First-principles data

CrNi2Ir (Pnma) by r2SCAN -> energy of formation -0.1 eV per atom
LiBa3Sc2GaAs2O5 (I-4m2) by r2SCANh -> calculated band gap 1.6 eV
Hg5W18O54 (Cm) by HSE06 -> calculated band gap with spin-orbit coupling 0.70 eV
FeHfNS2 (P-3m1) by r2SCAN+rVV10 -> density 6.00 g/cm³, energy above competing phases 85 meV/atom, cohesive energy 5.73 eV/atom
CoPt2IrTe6 (P2/m) by r2SCAN+rVV10 -> density 10.00 g/cm³, energy above competing phases 51 meV/atom, cohesive energy 4.31 eV/atom, states at Fermi level 0.29 per eV per atom
CaRuInGe2 (P4/nmm), without spin polarization by r2SCAN -> energy of formation -0.4 eV per atom
Bi2NiHfO6 (P2_1/c) by r2SCAN+U+rVV10 -> energy of formation -2.0 eV per atom
LaCr2As2 (I4/mmm) by r2SCAN+rVV10 -> volume 20 Å³ per atom
BeCrO3 (Pmn2_1) by r2SCAN -> density 4.29 g/cm³, energy above competing phases 35 meV/atom, cohesive energy 5.63 eV/atom, states at Fermi level 0.09 per eV per atom
ScGa (Cmcm) by r2SCAN -> energy of formation -0.7 eV per atom
Fe6In7AlO21 (P6_3/m) by r2SCAN+U -> net moment 0.0 μB per atom
LiFeP2O7 (P2_1) by r2SCAN+U -> calculated least direct gap 3.00 eV [experimental value: optical gap 2.58 eV (single crystal, absorption edge in optical transmission)]
P2O5 (P2_1/m) by r2SCAN+rVV10 -> energy of formation -2.1 eV per atom [experimental value: P4O10 (phase not stated): formation enthalpy -2984 kJ/mol, or -2.209 eV/atom (298 K)]
K2Na3B3 (P-1) by r2SCAN -> volume 33 Å³ per atom
Sr3VO5 (P1) by r2SCAN+U -> largest atomic moment 0.77 μB, magnetisation 0.00 T, lead of parallel spins over the best other order -4 meV per magnetic atom
Cu2Cr3TeS4 (P6/mmm) by r2SCAN -> volume 24 Å³ per atom